DFT results

formula  space group  system  theory  result  measured
cubic BaSnO3  Pm-3m  -  vdW-DF-cx  bulk modulus B0 150 GPa  bulk modulus 145.87 GPa (ceramic, 298 K, 95% dense, derived from measured E and G)
cotunnite-type thorium disulfide  -  -  rev-vdW-DF2  V/N 22.2 Å³/atom  volume 22.25 Å³/atom (diffraction)
Th3P4-type La3S4  -  -  r2SCAN0  formation energy from the elements -2.57 eV/atom  formation enthalpy -401 kcal/mol, or -2.48 eV/atom (298 K)
pyrophanite (manganese titanate)  -  -  optB88-vdW  formation energy from the elements -2.68 eV/atom  formation enthalpy -1358 kJ/mol, or -2.815 eV/atom (trigonal, 298 K)
ZnYCsSe3  #63  -  DFT (PBEsol)  V/N 29.1 Å³/atom  volume 29.82 Å³/atom (153 K, diffraction)
pseudo-hollandite Cr5TlSe8  -  -  MS2  magnetization M 0.21 μB/atom  -
NbCuK2S4  #70  structure relaxed with r2SCAN+rVV10  B3LYP  calculated E_gap 3.37 eV  -
BaZnOS (barium zinc oxysulfide)  #63  -  HSE06+D3  calculated Eg (direct) 3.77 eV  -
tetragonal AuCsI3 perovskite  #139  -  HSE06+D3  lattice constant a 8.135 Å; unit-cell parameter c 11.914 Å  a = 8.285, c = 12.085 Å (tetragonal distorted perovskite, single crystal, 298 K, single-crystal X-ray diffraction)
C16 Zr2Ni  I4/mcm  -  vdW-DF3-opt2  V/N 18.0 Å³/atom  volume 18.47 Å³/atom (diffraction)
K3B6O10Br  #160  -  revPBE  lattice constant a 10.290 Å; unit-cell parameter c 9.249 Å  a = 10.115, c = 8.859 Å (single crystal)
C15 Al2Gd  -  -  vdW-DF2  formation energy from the elements -0.51 eV/atom  -
InTiNi2  #225  -  vdW-DF-cx  formation energy from the elements -0.38 eV/atom  formation enthalpy -114 kJ/mol, or -0.295 eV per atom (by high-temperature direct reaction calorimetry)
antifluorite lithium oxide  -  -  r2SCANh  calculated E_gap 6.61 eV  band gap 8.0 eV (single crystal)
Rb4GeP4S12  #15  -  DFT (PBEsol)  V/N 27.4 Å³/atom  volume 27.35 Å³/atom (293 K, diffraction)
pyrochlore Y2Ti2O7  Fd-3m  -  vdW-DF3-opt2  formation energy from the elements -3.58 eV/atom  formation enthalpy -3874 kJ/mol (298 K)